| compound | symmetry | case | functional | result | observed |
|---|---|---|---|---|---|
| Ni₃Cs₂Te₄ | Fmmm | - | WC | calculated smallest direct gap 0.441 eV | - |
| tin sesquiselenide (Sn₂Se₃) | R3̄c | (0001) slab, 6.5 Å thin film | TM | calculated smallest direct gap 0.864 eV | - |
| potassium dititanate (K₂Ti₂O₅) | C2/m | (010) slab, 3.8 Å thin film | HSE06 hybrid DFT | calculated smallest direct gap 4.865 eV | - |
| calcium dichloride (CaCl₂) | - | (101) slab, thickness ≈ 14 Å, Br substituted for the outermost Cl | HSE06 hybrid DFT | calculated smallest direct gap 5.688 eV | - |
| CaPS₃ | C2/m | ultrathin sheet, 2 ML | r²SCAN+D3(BJ) | calculated smallest direct gap 2.966 eV | - |
| La₂MgO₄ | Cmce | - | HSE06 hybrid DFT | calculated smallest direct gap 4.855 eV | - |
| AgSeO₃ | P1̄ | - | rev-vdW-DF2 | calculated smallest direct gap 0.399 eV | - |
| GaInSSe | Cm | ultrathin sheet, 2 ML | r²SCAN+D3(BJ) | calculated smallest direct gap 2.377 eV | - |
| BiCaLi (100) | Pnma | 15.4 Å thin film | HSE12s | calculated smallest direct gap 0.856 eV | - |
| AlIn₄P₂Sb₃ (010) | Imm2 | 8.8 Å thin film | DFT (PBEsol) | calculated smallest direct gap 0.377 eV | - |
| Zn₂TlCsSb₂ (112̄0) | P3̄m1 | 9.0 Å thin film | DFT (PBEsol) | calculated smallest direct gap 0.517 eV | - |
| InSc₂N₃ (001) | Cmcm | 9.1 Å thin film | DFT-LDA | calculated smallest direct gap 1.515 eV | - |
| PbCs₂Cl₂Br₂ (100) | I4/mmm | 8.4 Å thin film | HISS+SOC | calculated smallest direct gap 3.188 eV | - |
| AgRbC₂ (110) | P4/mmm | 18.9 Å thin film | MS-PBEl | calculated smallest direct gap 2.782 eV | - |
| TiP2O6F2 | P-3 | sheet, 1 layer | HSE06+D3 | calculated smallest direct gap 5.018 eV | - |
| Al₂GaAs₃ (100) | Pmn2₁ | 12.1 Å thin film | HISS | calculated smallest direct gap 2.202 eV | - |
| PtGeS | Pca2₁ | - | rMS-RPBEl | calculated smallest direct gap 1.477 eV | - |
| KHSeO3 | P-1 | - | HSE06 hybrid DFT | calculated smallest direct gap 6.010 eV | - |
| TiNa₂O₃ (001) | C2/c | 10.0 Å thin film | PBEsol+U | calculated smallest direct gap 3.460 eV | - |
| Bi₄SeTe₅ (010) | C2/m | 4.3 Å thin film | HSE06 hybrid DFT | calculated smallest direct gap 0.686 eV | - |
| perite BiPbO₂Cl | - | - | HSE06 hybrid DFT | calculated smallest direct gap 3.173 eV | optical gap = 2.45 eV (at an unstated temperature, by diffuse reflectance, on a powder) |
| GaIn₃N₂As₂ (010) | Cm | 3.8 Å thin film | EV93 | calculated smallest direct gap 1.895 eV | - |
| Ga₃InN₂As₂ (112̄0) | P3m1 | 3.6 Å thin film | HSE03 | calculated smallest direct gap 2.473 eV | - |
| AuRuTa | I4mm | - | HSEsol | calculated smallest direct gap 0.770 eV | - |
| TlCs₂Sb (010) | P2₁/m | 4.7 Å thin film | MS0 | calculated smallest direct gap 1.387 eV | - |
| yttrium disulfide (YS₂) | P2₁/c | (001) slab, 11.6 Å thin film | optB86b-vdW | calculated smallest direct gap 1.450 eV | - |
| Cd₂PbSTe₂ (112̄0) | P3m1 | 11.7 Å thin film | HSE06 hybrid DFT | calculated smallest direct gap 2.293 eV | - |
| Al₂SSe₂ (010) | Imm2 | 11.3 Å thin film | HISS | calculated smallest direct gap 3.859 eV | - |
| 2H-cadmium diiodide | P3̄m1 | ultrathin sheet, 4 ML | LDA+SOC | calculated smallest direct gap 1.908 eV | CdI2 (P63mc): smallest direct gap = 3.8 eV (at an unstated temperature, by optical reflectivity, on a single crystal) |
| Cd₃MgSeTe₃ | P3m1 | - | HSE06 hybrid DFT | calculated smallest direct gap 1.405 eV; hole mass (harmonic mean over directions) 0.324 m_e | - |
| GaCa₂GeAs (010) | P2₁/m | 4.1 Å thin film | HSE06 hybrid DFT | calculated smallest direct gap 0.904 eV | - |
| ZnRaPF (100) | P4/nmm | 8.3 Å thin film | HSE06 hybrid DFT | calculated smallest direct gap 1.889 eV | - |